SiGe₄ (space group R3̄m), 1.5 GPa
functional: GW (G0W0@HSE06)
theoretical smallest direct gap: 1.283 eV
observed: Si0.2Ge0.8 (hexagonal (lonsdaleite, 2H) random alloy, P63/mmc): band gap = 0.57 eV (nanostructure, 4 K, photoluminescence)

KLiTlSb (space group R3m)
functional: PBEsol+D3(BJ)
atomic volume: 29 Å³/atom

LaZn2GeC (space group Cmcm)
functional: MVS
mean density of states in a window of roughly ±0.2 eV centred on EF: 0.430 states/eV per atom

bromine (Br) (space group C2/m)
functional: r2SCAN+D3(BJ)
theoretical band gap Eg: 0.6 eV

Fe₂Al₃Sn (space group Fd3̄m)
functional: DFT (r2SCAN)
E_form: 0.1 eV/atom

mercuric selenide (HgSe) (space group P6₃/mmc)
functional: DFT (LDA)
average electron speed at the Fermi level: 3.112 10⁵ m/s

AgCdAlTe3 (space group Cm), -0.8% biaxial strain in the (001) plane
functional: DFT (LDA)
remark: doubtful
reciprocal of the direction-averaged inverse hole effective mass: 0.608 mₑ

Ag3Au3In2 (space group C2), +2% biaxial strain in the (001) plane
functional: DFT (r2SCAN)
atomic volume: 19 Å³/atom

Ga₂Al₄AsBi₅ (space group P3m1)
functional: GAM
E_form: 0.4 eV/atom

Ag2HgSiSe4 (space group Pmn21)
functional: hybrid DFT (HSE06)
onset of the high-absorption region (α ≥ 10/μm): 2.519 eV
optical reflectivity at a wavelength of 589 nm: 25.17 %
index of refraction at 589 nm: 2.981
imaginary refractive index (589 nm): 0.295
index of refraction at 193 nm: 2.237
imaginary refractive index (193 nm): 1.551

Ca₂RuPdZn (space group Imm2)
functional: vdW-DF2
mean density of states in a window of roughly ±0.2 eV centred on EF: 0.549 states/eV per atom

HfMoSn2S8 (space group C2/m)
functional: DFT (PBEsol)
mean density of states in a window of roughly ±0.4 eV centred on EF: 0.449 states/eV per atom

Na₂InH₅ (space group P4/mmm)
functional: DFT (r2SCAN)
electron effective mass m*: 0.39 mₑ

Co₅Ge (space group P3̄m1)
functional: DFT (PBEsol)
remark: doubtful: the cell is unstable against strain in DFT
elastic stiffness c11: 340.5 GPa
elastic stiffness c12: 215.9 GPa
elastic stiffness c13: 118.4 GPa
elastic stiffness c33: 393.7 GPa
elastic stiffness c44: 50.07 GPa

RbTaCl₆ (space group R3̄m)
functional: DFT (PBEsol)
remark: doubtful: two programs disagree under PBEsol
atomic volume: 29 Å³/atom

Ti2PtSiGe (space group Immm)
functional: r2SCAN+SOC
remark: doubtful: it includes the strain energy of another functional's geometry
energy per atom referenced to the Pmc21 atomic arrangement: -3.307 meV/atom

Sr2Au3ZnGa4 (space group P-4m2)
functional: MVS
mean density of states in a window of roughly ±0.2 eV centred on EF: 0.389 states/eV per atom

TaIr₃Al₂ (space group P6₃/mmc)
functional: r2SCAN+rVV10+SOC
atomic volume: 15 Å³/atom

BaSr2O3 (space group C2/c)
functional: r2SCAN+D4
remark: doubtful
electron effective mass m*: 0.51 mₑ

BaCaSb (space group P4/nmm)
functional: mBEEF
E_form: -0.9 eV/atom

FeTe3 (space group P21/m)
functional: hybrid DFT (HSE06)
mean density of states in a window of roughly ±0.2 eV centred on EF: 0.283 states/eV per atom

NbNi₂ (space group P6₃/mmc), under biaxial strain of -2% in the (0001) plane
functional: DFT (r2SCAN)
cell parameter a: 4.666 Å
c-axis lattice parameter: 7.867 Å
density: 9.418 g/cc
average nearest-neighbor distance ⟨dNN⟩: 2.465 Å
d_min(Ni–first shell): 2.314 Å
longest Ni bond length in the first coordination shell: 2.390 Å

Mn3FeCo2Ni6 (space group Pmm2), -2% biaxial strain in the (001) plane
functional: PBEsol+DMFT
maximum long-time d-shell magnetic moment in the paramagnetic phase: 3.008 μB
maximum short-time (τ = 0) d-shell moment: 3.307 μB

Cs₄MgCdGe₂ (space group C2/m), lattice fixed to that of Cs₄MgCdPb₂
functional: PET-MAD-S 1.6+D3(BJ) (machine-learned potential)
bulk modulus: 5 GPa